C22H8S6 (space group P-1), P = 0.5 GPa
functional: GW (G0W0@PBE)
computed smallest valence-to-conduction band gap at the same k-point: 1.936 eV

NaSrHgBi (space group F-43m), under biaxial strain of -1.5% in the (001) plane
functional: HSE03
computed smallest valence-to-conduction band gap at the same k-point: 0.497 eV

C6H18I2N2Pd (space group C2/m)
functional: HSE12s
computed smallest valence-to-conduction band gap at the same k-point: 3.025 eV

PbTi4O9 (space group C2)
functional: PBEsol
computed smallest valence-to-conduction band gap at the same k-point: 2.755 eV

ilmenite-type zinc metasilicate, uniaxially strained by +2.4% along [0001]
functional: LAK
computed smallest valence-to-conduction band gap at the same k-point: 4.820 eV

C5H6O2 (space group P21/c), at 4.5 GPa
functional: HSE06+D3(BJ)
computed smallest valence-to-conduction band gap at the same k-point: 3.808 eV

SrCu2O2 (space group I41/amd), [110] axis strained by +2.25%, remaining dimensions unchanged
functional: HSE06
computed smallest valence-to-conduction band gap at the same k-point: 3.235 eV
harmonic mean of the directional hole effective masses: 0.875 m_0
strain energy per atom: 1.744 meV per atom
tension-positive uniaxial stress: 2.298 GPa
measured: unstrained SrCu2O2 (I41/amd): band gap 3.3 eV

silver tetracyanoborate (space group P-43m), uniaxially strained by +1.6% along [001]
functional: DD-r2SCANH
remark: doubtful: the step to a band edge, which was taken from another method's bands, may not hold here
computed smallest valence-to-conduction band gap at the same k-point: 8.664 eV